Simulation summary

With DFT-HSE06, we obtain for tetragonal Mg2CdZnO4 [No. 115] (uniaxial [001] strain of +0.5%) a calculated energy gap of 2.92 eV. Calculations on trigonal BaInAlGe2 [No. 156] with DFT-r2SCAN yield a mean atomic volume of 26.8 Å³ per atom. Calculations on orthorhombic dititanium carbide [No. 58] (in the Sc2C lattice) with DFT-HSE06 yield a calculated energy gap of 0.00 eV. With DFT-PBEsol, we obtain for In6P3AsSb2 [P3m1] a mean atomic volume of 28.8 Å³ per atom. With PET-MAD-S 1.6 (machine-learned potential), we obtain for orthorhombic TiTaRuAl [No. 47] (remark: doubtful: it relaxed to a cell whose proportions differ from the given one's by over 8%) a formation enthalpy of -0.41 eV atom⁻¹. Calculations on cubic Al4P3N [No. 215] with DFT (LDA) yield a mean atomic volume of 17.0 Å³ per atom. Calculations on tetragonal NbNi2 [No. 139] with DFT (LDA) yield a density of states within about 0.2 eV of the Fermi energy of 0.593 states/eV per atom and a Fermi velocity averaged over the Fermi surface of 3.412 10⁵ m/s. Calculations on orthorhombic HfSnO4 [No. 65] (under biaxial strain of -1.5% in the (100) plane) with BEEF-vdW yield a mean atomic volume of 12.5 Å³ per atom. With DFT-PBEsol, we obtain for trigonal NaSrInF6 [No. 149] (in the NaSrGaF6 lattice) (remark: without LO-TO splitting) a highest Γ-point phonon frequency of 520 cm^-1. With DD-r2SCANH, we obtain for KTaO3 [Pm-3m] (-1.5% biaxial strain in the (110) plane) a calculated direct gap E_g,dir of 4.612 eV. In the lab, unstrained KTaO3 (Pm-3m) shows a smallest direct gap of 4.35 eV (single crystal, spectroscopic ellipsometry). With MACE-MPA-0 (machine-learned potential), we obtain for monoclinic Zn4SnGeO8 [No. 12] a formation enthalpy of -1.59 eV atom⁻¹. Calculations on rhombohedral MgSbO3 [No. 148] with TASK yield a CBM effective mass of 0.67 m₀. With DFT-r2SCAN, we obtain for trigonal SnCdS2 [No. 164] a hole conductivity effective mass (directional harmonic mean) of 0.505 m₀. With WC, we obtain for monoclinic HfVSi2O7 [No. 5] (under 1.5 GPa) a calculated energy gap of 1.15 eV. Calculations on hexagonal LaSH [No. 194] with DFT-PBEsol yield a formation enthalpy of -1.68 eV atom⁻¹. Calculations on orthorhombic perovskite lanthanum scandate (under biaxial strain of -0.8% in the (001) plane) with DFT-HSE06 yield a calculated energy gap of 5.84 eV. Experimentally, unstrained LaScO3 (Pnma) has a band gap of 6.0 eV (onset of optical conductivity).